Computed values

- HfZr₃Se₈ (space group R3̄m, rhombohedral), two-dimensional (2D) nanosheet, 1 layer: HSE06+D3 theoretical minimum direct energy gap 1.178 eV, reciprocal of the direction-averaged inverse hole effective mass 0.195 mₑ
- m-ZrO₂: optB88-vdW theoretical minimum direct energy gap 3.844 eV [experimental value: smallest direct gap = 5.3 eV (monoclinic, electron energy loss spectroscopy)]
- Pb₂CdSSe₂ (space group Imm2, orthorhombic), (010) slab, 8.9 Å film: DFT-HSE06 theoretical minimum direct energy gap 1.402 eV
- ReSeTe (space group P1̄, triclinic), two-dimensional (2D) nanosheet, 2 layers: rev-vdW-DF2 theoretical minimum direct energy gap 1.206 eV
- BaZnTiSe₄ (space group P4/nbm, tetragonal), (100) slab, 16.3 Å film: vdW-DF-cx theoretical minimum direct energy gap 1.770 eV
- Sb₂Se₃ (space group P2₁/m, monoclinic): HISS theoretical minimum direct energy gap 0.803 eV [experimental value: Sb2Se3 (orthorhombic, Pnma): smallest direct gap = 1.17 eV (298 K)]
- BaAgP (space group P6₃/mmc, hexagonal), (112̄0) slab, 8.9 Å film: DFT-HSE06 theoretical minimum direct energy gap 1.094 eV
- Cd₂Hg₂SSe₃ (space group P3m1, trigonal), (112̄0) slab, 6.4 Å film: DFT-HSE06 theoretical minimum direct energy gap 2.319 eV